First-principles data

We ran PET-OMat-S (machine-learned potential) on HfTa2Si6 (space group C222) and found that its volume is 15.2 Å³/atom. We ran GGA-PBE on CaMgAsBr (space group Pmm2) and found that its shear modulus (Hill average) is 6.16 GPa, its Young's modulus (Hill average) is 17.02 GPa, its Poisson's ratio (Hill average) is 0.381, its longitudinal speed of sound in a polycrystal is 3.434 km/s and its transverse speed of sound in a polycrystal is 1.506 km/s. We ran r2SCAN+rVV10 on Sr2HfPbO6 (space group I4/m) (remark: doubtful: it includes the strain energy of another functional's geometry) and found that its formation energy is -2.91 eV/atom. We ran r²SCAN on MoRu3 (space group P63/mmc) (+3% biaxial strain in the (0001) plane) and found that its volume is 14.5 Å³/atom. When B2 AlNi (space group Pm-3m) is calculated with SevenNet-l3i5 (machine-learned potential), the volume is 12.0 Å³/atom. When it is measured, the volume is 11.96 Å³/atom (diffraction). We ran vdW-DF-cx on RuCu2Al6 (space group I4/mmm) (at 3 GPa) and found that its volume is 16.1 Å³/atom. When Si7Ge (space group Cm) is calculated with GGA-PBEsol (remark: doubtful: the gap is so narrow that the bands may be inverted), the hole mass (harmonic mean over directions) is 0.241 m_e. We ran CHGNet 0.3.0 (machine-learned potential) on alpha-Sn (space group Fd-3m) (at 3 GPa) and found that its volume is 34.1 Å³/atom. When Sn (Fd-3m) at ambient pressure is measured, the volume is 34.19 Å³/atom (diffraction). We ran r²SCAN on Pb8Cd2S5Te5 (space group Cm) (remark: doubtful) and found that its hole mass (harmonic mean over directions) is 0.506 m_e. When Hf2GeSi3 (space group C2) (on the lattice of Ti2GeSi3) is calculated with GGA-PBEsol, the density of states within about 0.2 eV of the Fermi level is 0.275 states/eV per atom. We ran GGA-PBE on SrTaRu2Si2 (space group P4mm) and found that its density is 7.233 g/cm³, its mean distance to the nearest neighbour is 2.600 Å, its lattice constant a is 4.100 Å, its lattice constant c is 7.198 Å and its mean distance from the Ta site to its 9 nearest neighbours is 2.796 Å. We ran MACE-MPA-0 (machine-learned potential) on LiTaTeO6 (space group Imma) (remark: without LO-TO splitting) and found that its highest zone-center phonon frequency is 861 cm-1. We ran r²SCAN on LaRu3Si2 (space group P6/mmm) (+2% biaxial strain in the (10-10) plane, other dimensions held) and found that its theoretical band gap is 0.00 eV. In the lab, unstrained LaRu3Si2 (phase not stated) shows a band gap of 0 eV (a metal, no gap). When Mo4S2Se3Te3 (space group P3m1) is calculated with r2SCAN+rVV10, the formation energy is -0.62 eV/atom. When InCr2SbO8 (space group C2/c) is calculated with r²SCAN, the net magnetic moment is 0.33 μB/atom. When GeSi7C8 (space group P3m1) is calculated with GGA-PBE (remark: doubtful: it includes the strain energy of another functional's geometry), the formation energy is -0.18 eV/atom. We ran GGA-PBEsol on Au5Sb (space group R32) (-1.6% biaxial strain in the (0001) plane) (remark: doubtful) and found that its shortest distance from Sb to its first shell of neighbours is 2.946 Å and its longest distance from Sb to its first shell of neighbours is 2.946 Å. When CsCl-type RuAl is calculated with LAK, the volume is 13.5 Å³/atom. When it is measured, the volume is 13.39 Å³/atom (diffraction). When Si3P4 (space group P63) is calculated with revPBE+D3(BJ), the hole mass (harmonic mean over directions) is 0.533 m_e. We ran GFN1-xTB (tight binding) on PbSi7C8 (space group Pm) and found that its mean electron effective mass is 0.42 m_e. We ran GGA-PBE on In3NP2 (space group P3m1) and found that its formation energy is 0.01 eV/atom. We ran GGA-PBEsol on MgZn3SeTe3 (space group P3m1) (at 3 GPa) and found that its mean electron effective mass is 0.11 m_e. When IrPdGe (space group P4/nmm) is calculated with rSCAN, the volume is 15.7 Å³/atom. When NbWMoNi (space group F-43m) is calculated with GGA-PBE, the volume is 15.3 Å³/atom. We ran GGA-PBEsol on Ta (space group Fm-3m) (remark: doubtful: the cell is unstable against strain in DFT) and found that its elastic constant C11 is 106.5 GPa, its elastic constant C12 is 249.2 GPa and its elastic constant C44 is 52.77 GPa. We ran r2SCAN+rVV10 on Sc2Ge2Te5 (space group P-3m1) and found that its volume is 28.5 Å³/atom. We ran GW (G₀W₀@PBE) on BaCO3 (space group R3m) and found that its theoretical band gap is 6.58 eV. When BN (space group F-43m) is calculated with GGA-PBE, the bulk modulus is 371 GPa. In the lab, BN (F-43m) shows a bulk modulus of 369 GPa (cubic). We ran rSCAN on CoPt2NiSi2 (space group R3m) and found that its density of states within about 0.2 eV of the Fermi level is 0.310 states/eV per atom. When In4TeSe2S (space group Fmm2) (-2% biaxial strain in the (001) plane) is calculated with GGA-PBE, the volume is 29.4 Å³/atom. When delafossite CuAlO2 (space group R-3m) is calculated with r²SCAN, the volume is 9.9 Å³/atom. In the lab, it shows a volume of 10.04 Å³/atom (diffraction). We ran CHGNet 0.3.0 (machine-learned potential) on NbV3O8 (space group Cmmm) (remark: without LO-TO splitting) and found that its highest zone-center phonon frequency is 721 cm-1.